* Sc₃GaN₄(100) [I4/mmm], 11.2 Å thick film: r2SCAN E_vac − E_CBM 2.72 eV
* corundum-type In2O3 [R-3c], (0001) surface, 9.8 Å film: r²SCAN+rVV10 E_vac − E_CBM 4.89 eV; vs observed: In2O3 (Ia-3): electron affinity 4.5 eV
* BC8 Ge(110), hydrogen-terminated film, 9.8 Å thick: BLYP (remark: doubtful: it includes the strain energy of another functional's geometry) E_surf with the bulk solid and H₂ molecules as reference states 0.330 J m⁻²
* Ga2AlBi3 [I-4m2], (100) surface, 4.5 Å film: PBEsol computed minimum direct band gap 0.695 eV
* CsSnIBr₂ [P4/mmm]: PET-OMat-S (machine-learned potential) V/N 44.0 Å3/atom
* In₂SeS [R3m], free-standing 2D crystal, 4-layer stack: HSE06@PBE computed minimum direct band gap 1.393 eV
* ZrGeO₄ [P2₁/c]: rigid-ion Morse (force field) Debye temperature from elastic constants 729.8 K
* α-SnSe, free-standing 2D crystal, thickness 1 layer: HSE06@PBE E_vac − E_CBM 3.14 eV; vs observed: SnSe (orthorhombic (GeS-type, Pnma)): electron affinity 4.03 eV ((100) face, photoemission plus optical absorption)
* HfNi₂Si₂ [I4/mmm], Au_Ni, 1 out of 10: MACE-MPA-0 (machine-learned potential) substitution energy E_sub 1.54 eV
* Ga₃NAs₂(100) [Imm2], 5.7 Å thick film: LDA E_vac − E_CBM 4.64 eV
* KCl [Immm], neutral V_K, -1% biaxial strain in the (110) plane, 32-atom supercell: PBE+D3(BJ) net spin magnetisation per cell 1 μ_B, maximum atom-resolved spin moment 0.085 μ_B
* CrB-type ZrSi: PBE ΔHf -0.95 eV atom⁻¹; vs observed: ZrSi (FeB type, Pnma): formation enthalpy -37 kcal/mol (298 K)
* NiS [Fm3̄m]: PBE (remark: doubtful: it includes the strain energy of another functional's geometry) ΔHf -0.20 eV atom⁻¹; vs observed: NiS (millerite, R3m): formation enthalpy -84.9 kJ/mol, or -0.44 eV/atom (298.15 K)
* InScO₃(112̄0) [R3c], 10.9 Å thick film: HSE06 computed bandgap 3.33 eV
* rock salt ScP: rSCAN (remark: doubtful: it includes the strain energy of another functional's geometry) ΔHf -1.72 eV atom⁻¹; vs observed: formation enthalpy -1.78 eV/atom (298 K, Knudsen effusion at 1767-2209 K)
* GaAl [Pm], neutral V_Al (next to 8 Al and 4 Ga), 32-atom supercell: r2SCAN electronic DOS in a window of about ±0.4 eV centered on the Fermi energy 0.335 states/eV per atom
* TaNb(010) [Cmmm], 4.6 Å thick film: PBE (remark: doubtful: it includes the strain energy of another functional's geometry) γ_surf 2.25 J m⁻²
* LiBiO₃ [R3̄]: r²SCAN+rVV10 V/N 12.2 Å3/atom
* Sb₄Te₃Se₃ [P1], neutral V_Sb (site 3 of 4), 30-atom supercell: LDA average outward relaxation of the first-neighbor shell around the defect -0.059 angstrom, largest atomic shift in the host crystal 0.211 angstrom
* FeO(101) [P4₂/mmc], 7.3 Å thick film: PBEsol (remark: not the ground state) electronic DOS in a window of about ±0.2 eV centered on the Fermi energy 0.826 states/eV per atom, spin polarisation of the electronic states near the Fermi level -77.12 %, maximum atom-resolved spin moment 3.178 μ_B
* LaRu2Al2B [P4/mmm], neutral Ru-on-Al antisite, 24-atom cell: PBE electronic DOS in a window of about ±0.4 eV centered on the Fermi energy 0.561 states/eV per atom
* InGa₂AlO₆ [Cm], neutral V_Ga (site 1 of 2), 30-atom supercell: PBE net spin magnetisation per cell 3 μ_B, maximum atom-resolved spin moment 0.350 μ_B
* Ge₂Sc₂Se₅ [P3̄m1]: PET-MAD-S 1.6 (machine-learned potential) (remark: doubtful: it includes the strain energy of another functional's geometry) ΔHf -1.11 eV atom⁻¹
* tetragonal SiS₂: PW91 ΔHf -0.64 eV atom⁻¹; vs observed: SiS2 (Ibam): formation enthalpy -250.6 kJ/mol (298 K)
* Sc₃Al₂N₅ [C2/m], neutral V_Sc (site 1 of 2), 30-atom supercell: PBEsol average outward relaxation of the first-neighbor shell around the defect 0.102 angstrom, largest atomic shift in the host crystal 0.185 angstrom
* Hf₃Si₂ [P4/mbm], neutral V_Hf (6-fold site), 30-atom supercell: r2SCAN average outward relaxation of the first-neighbor shell around the defect -0.026 angstrom, largest atomic shift in the host crystal 0.052 angstrom
* HfTa₂W₃C₆ [Pm]: PBEsol average bond length from W to its 6 closest atoms 2.197 angstrom
* Li₂AlBS₄ [I4̄]: PET-OMAD-S (machine-learned potential) V/N 17.1 Å3/atom
* Hg2ZnTe3 [Imm2], (010) surface, 20.6 Å film: HSEsol computed minimum direct band gap 0.853 eV
* AgAl [R-3m]: PBEsol unit-cell parameter a 2.915 angstrom, lattice constant c 13.20 angstrom, calculated density 6.919 g/cm³, mean nearest-neighbour distance 2.769 angstrom, shortest interatomic distance 2.769 angstrom
* GaAlN₂ [P3m1]: PBE+D3(BJ) computed minimum direct band gap 2.981 eV
* Nb₂WCN₂ [P3m1], S_N (next to 6 Nb), 1 out of 8: PBEsol substitution energy E_sub 1.99 eV